DFT results

With r2SCAN+U, we obtain for LaBi<sub>7</sub>Fe<sub>6</sub>(BO<sub>3</sub>)<sub>14</sub> [R-3] a max. atomic moment of 4.05 μ_B, a magnetization of 0.00 T and a min(E<sub>non</sub>-FM) − E<sub>FM</sub> of -6 meV per magnetic atom. Calculations on an interstitial H atom (H<sub>i</sub>) in Sc<sub>2</sub>BiSb [R-3m] with r2SCAN+rVV10 yield an interstitial hydrogen binding energy of -0.86 eV, an effective volume of one added hydrogen atom of 2.5 Å^3 and a H-induced change in net cell magnetic moment (one atom added) of 0.00 μ_B. Calculations on Mg2CrWO6 [P1] with r2SCAN+U yield a bulk modulus B<sub>0</sub> of 196 GPa. Calculations on BiAlS<sub>3</sub> [C2/m] with r2SCAN+rVV10 yield a theoretical density of 4.52 g/cc, an energy above the lowest-energy combination of other phases of 63 meV per atom and a crystal binding energy relative to isolated atoms of 3.88 eV/atom. With r2SCAN, from the Fermi surface, we obtain for Mn<sub>3</sub>Ni<sub>5</sub> [Cmmm] a mean plasma energy ħω_p of 3.62 eV. With DFT (r2SCAN), we obtain for Ca<sub>4</sub>Ta<sub>2</sub>O<sub>9</sub> [P2<sub>1</sub>/c] an energy above the lowest-energy combination of other phases of -32 meV per atom. With DFT (r2SCAN), we obtain for magnesium silicofluoride(01-12) surface [R-3] a valence band maximum below the vacuum level of 10.13 eV. With DFT (PBEsol), we obtain for LiRuAl<sub>2</sub> [Fm-3m] a theoretical density of 5.04 g/cc, an energy above the lowest-energy combination of other phases of 47 meV per atom and a D(E<sub>F</sub>) of 0.38 per eV per atom. With hybrid DFT (HSE06), we obtain for La<sub>6</sub>Ac<sub>2</sub>O<sub>10</sub>NF [Pm] a theoretical energy gap of 3.80 eV. Calculations on In<sub>2</sub>Ga<sub>7</sub>AlAs<sub>10</sub> [P1] (start: r²SCAN) with GW (G0W0 from r2SCAN) yield a theoretical energy gap of 1.42 eV. Calculations on NaCa<sub>2</sub>Hf<sub>5</sub>Al<sub>6</sub>C<sub>10</sub> [P-3m1] with DFT (r2SCAN) yield a formation energy per atom of -0.57 eV/atom. With a learned potential, on a structure that the potential relaxed and DFT didn't, we obtain for MgZr<sub>2</sub>TiN<sub>4</sub> [P4/mmm] a V<sub>MLIP</sub> (MLIP-relaxed geometry, not DFT-relaxed) of 10.92 Å^3/atom, a MLFF formation energy E<sub>form</sub> of the MLFF-optimised structure without DFT re-optimisation of -1.680 eV/atom and an energy relative to competing phases from a machine-learning potential, on a geometry optimized with the potential but not with DFT of 42 meV per atom. With DFT (r2SCAN), we obtain for Lu<sub>17</sub>Ga<sub>18</sub>HfO<sub>53</sub>N [P3m1] a formation energy per atom of -2.94 eV/atom. Calculations on V<sub>16</sub>N<sub>17</sub> [P1] with DFT (r2SCAN) yield a formation energy per atom of -1.26 eV/atom. Calculations on Ti<sub>8</sub>Ta<sub>4</sub>PtAu<sub>11</sub>C<sub>8</sub> [R-3m] with DFT (r2SCAN) yield a bulk modulus B<sub>0</sub> of 187 GPa. Calculations on SrZnPF [P4/nmm] with r2SCAN+rVV10 yield a net spin moment of 0.00 Bohr magnetons per atom. With hybrid DFT (HSE06), we obtain for Zn<sub>2</sub>Be<sub>2</sub>Se<sub>3</sub>S [C2] a theoretical energy gap of 3.58 eV. With r2SCAN+rVV10, we obtain for SrSn3Sb4 [Pnma] a formation energy per atom of -0.34 eV/atom. Calculations on Hf<sub>5</sub>S<sub>8</sub>(0001) surface [R-3m] (slab: large) with the study of adsorption in BEEF-vdW (on RPBE's structures) yield a BEEF-vdW error estimate for E<sub>ads</sub>(H) of 0.12 eV. Calculations on ScZr<sub>6</sub>Sn<sub>2</sub>N<sub>6</sub> [R-3m] with DFT (r2SCAN) yield a mean atomic volume of 14.3 Å^3/atom. Calculations on skutterudite Co<sub>2</sub>Ge<sub>3</sub>S<sub>3</sub> [R-3] with DFT (r2SCAN) yield a formation energy per atom of -0.42 eV/atom. With DFT (r2SCAN), we obtain for K<sub>2</sub>Ni(CN)<sub>4</sub> [P2<sub>1</sub>/c] a shear modulus of 5 GPa and a Young's modulus of 13 GPa. With r2SCAN+U+rVV10, we obtain for PbMn4O9 [C2/m] a max. atomic moment of 2.67 μ_B, a magnetization of 0.76 T and a min(E<sub>non</sub>-FM) − E<sub>FM</sub> of 1 meV per magnetic atom. Calculations on the (332) surface of Rh3In3Bi4 [Im-3m] with r2SCAN+rVV10 yield a surface energy σ of 0.69 J m-2. Calculations on K6Tl2TaNbO6F6 [Amm2] with r2SCAN+rVV10 yield a mean atomic volume of 17.1 Å^3/atom. With DFT (PBEsol), we obtain for the (010) surface of Ta35WN18 [Cm] a surface energy σ of 3.18 J m-2. With DFT (r2SCAN), we obtain for Lu<sub>2</sub>Hf<sub>3</sub> [P2/m] a formation energy per atom of 0.04 eV/atom. Calculations on K<sub>3</sub>Rh<sub>9</sub>In<sub>3</sub>Sn<sub>8</sub> [P-6m2] with r2SCAN+rVV10, for its lowest face yield a surface energy of 0.15 J m-2 and a work function of 2.23 eV. Calculations on CaScGaO<sub>4</sub> [Pnma] with a hybrid's calculation of manganese's light (HSE06 ΔSCF on r2SCAN+U's structure, scaled to measurement) yield a Mn²⁺ emission energy of 1.55 eV. Calculations on NaLiNb<sub>2</sub>Te<sub>4</sub>(11-4) surface [C2/m] with r2SCAN+rVV10 yield a valence band maximum below the vacuum level of 4.24 eV. Calculations on indium(III) phosphate [Imma] with hybrid DFT (HSE06) yield a theoretical energy gap of 5.14 eV. Experimentally, InPO4 (orthorhombic, Cmcm) has a band gap of 4.5 eV. With DFT (r2SCAN), we obtain for Zr5AgIn2 [Cmmm] a mean atomic volume of 21.8 Å^3/atom.